According to r2SCAN, tetragonal AlCuCoTi (P4mm) (+1% uniaxial strain along [100]) has an average volume per atom of 12.8 Å^3/atom.
At the PBE+D3(BJ) level, hexagonal CuBr (P6_3/mmc) shows an average volume per atom of 21.4 Å^3/atom. In the lab, CuBr (F-43m) shows a volume of 23.03 Å³/atom (diffraction).
At the r2SCAN level, a 2D slab of Ge (remark: doubtful) shows an electron work function of 4.88 eV.
At the PBE level, VNbO4 (Cmmm) (+1.5% biaxial strain in the (001) plane) shows an electronic density of states near the Fermi level (within about 0.2 eV) of 0.514 states/eV per atom, a spin polarization around the Fermi energy of 79.49 % and a maximum site-projected spin moment of 1.467 μB.
At the MACE-MPA-0 (machine-learned potential) level, monoclinic Al2GaAs3 (Cm) (Cm order with 39% unlike pairs) shows a θ_D from the mean sound velocity of 337.4 K.
According to MACE-MPA-0 (machine-learned potential), monoclinic AuNaO2 (C2/m) has an average volume per atom of 14.3 Å^3/atom.
At the PBE+D3(BJ) level, zinc-blende AlSb (-2.4% uniaxial strain along [110]) shows a calculated direct band gap of 1.445 eV. Experimentally, unstrained AlSb (zincblende, F-43m) has a smallest direct gap of 2.4 eV.
At the PBE+D3(BJ) level, trigonal ordered ZrS1.5Se0.5 (P3m1) shows an average volume per atom of 22.1 Å^3/atom.
At the PBEsol level, trigonal Nb2Ti3HfN6 (P3m1) (at 2 GPa) shows an average volume per atom of 10.0 Å^3/atom.
At the PBEsol level, rock-salt TiN (+1.5% uniaxial strain along [110]) shows a frequency of the lowest Γ-point optical mode (negative values denote imaginary frequencies) of 516.0 cm-1.
According to GFN1-xTB (tight binding), luzonite-type Ga0.75Al0.25As has an average volume per atom of 23.4 Å^3/atom.
At the HSE06 level, monoclinic CuSbSe2O8 (Pm) shows a calculated band gap E_g of 1.23 eV.
At the GW (G₀W₀@PBEsol) level, trigonal Zn2CaP2 (P-3m1) shows a calculated direct band gap of 1.757 eV.
According to MACE-MPA-0 (machine-learned potential), orthorhombic Sn4La3 (Cmcm) (-2.25% uniaxial strain along [010], other dimensions held) has an E_strain of 4.531 meV atom⁻¹ and a uniaxial tensile stress (negative in compression) of -2.134 GPa.
At the RPBE level, tetragonal In6LaLi (P4/mmm) (remark: doubtful: it includes the strain energy of another functional's geometry) shows an E_form of -0.24 eV/atom.
According to PBE, CdMnO2 (R-3m) (at 5 GPa) has a relative volume variation of -3.226 %.
At the PBEsol level, hexagonal Ca5As3H (P6_3/mcm) (+1% biaxial strain in the (0001) plane) shows a unit cell dimension a of 8.475 Å, a c of 6.498 Å, a density of 3.501 g/cm3, an average nearest-neighbor distance of 2.828 Å, a minimum first-shell distance around Ca of 2.651 Å and a longest Ca–X distance (X = first-shell neighbor) of 3.635 Å.
According to PBE, orthorhombic WNb (Cmmm) has an average volume per atom of 16.9 Å^3/atom.
According to PBEsol, monoclinic SnInAg7Au (Pm) (+0.8% uniaxial strain along [001]) has a calculated band gap E_g of 0.00 eV.
At the PBEsol level, hexagonal Co3Zr3Ge2Si (P-6) (on the lattice of Ti3Co3Ge2Si) shows an electronic density of states near the Fermi level (within about 0.2 eV) of 0.625 states/eV per atom.
According to RPBE, tetragonal Zn4LaLiGe4 (P4mm) (+1.5% uniaxial strain along [110]) has an electronic density of states near the Fermi level (within about 0.2 eV) of 0.189 states/eV per atom.
According to rev-vdW-DF2, monoclinic ordered WSe0.5Te1.5 (Pm) (-1.5% uniaxial strain along [010]) has an electronic density of states near the Fermi level (within about 0.4 eV) of 0.275 states/eV per atom, an E_strain of 2.034 meV atom⁻¹ and a uniaxial tensile stress (negative in compression) of -1.675 GPa.
According to PBEsol, a 2D slab of ordered CrI0.5Br2.5 (+1% biaxial strain in its plane) has a calculated band gap E_g of 1.41 eV.
According to r2SCAN, pyrite-type NiS2 (Pa-3) has an electronic density of states near the Fermi level (within about 0.4 eV) of 0.717 states/eV per atom.
According to optB88-vdW, Pt2SSe3 (P2/m) (-4.5% uniaxial strain along [010]) (remark: doubtful: the average over energy may be far from the value at the Fermi level itself, and can even change the other way) has an electronic density of states near the Fermi level (within about 0.4 eV) of 0.222 states/eV per atom.
At the RPBE level, orthorhombic CuIrMo2 (Pmm2) (at 8 GPa) shows an electronic density of states at the Fermi level N(E_F) of 0.698 states/eV per atom and an avg. Fermi velocity v_F of 3.998 10⁵ m/s.
At the HSE06 level, orthorhombic Ru2PbSrO6 (Pmn2_1) shows a maximum site-projected spin moment of 1.172 μB.
At the PBE+D4 level, monoclinic Al2In6N7As (Cm) shows an electronic density of states near the Fermi level (within about 0.4 eV) of 0.059 states/eV per atom.
According to PBE+D3(BJ), monoclinic ZrSSe (C2/m) (on the lattice of SnSSe) has a calculated band gap E_g of 0.50 eV. Measurements on ZrSSe (P-3m1) find a band gap of 1.46 eV (single crystal, n-type, approximate).
At the HSE06@PBE level, tetragonal AlYO3 (I4/mcm) shows a calculated band gap E_g of 5.50 eV.
According to PET-OMat-S+D3(BJ) (machine-learned potential), Bi2Sb2Se3Te3 (Cm) has an average volume per atom of 30.0 Å^3/atom.
At the PET-OMat-S (machine-learned potential) level, orthorhombic AuTe2Cl (Cmcm) (+1% uniaxial strain along [100]) shows an average volume per atom of 28.4 Å^3/atom. Experimentally, unstrained AuTe2Cl (Cmcm) has a volume of 26.16 Å³/atom (diffraction).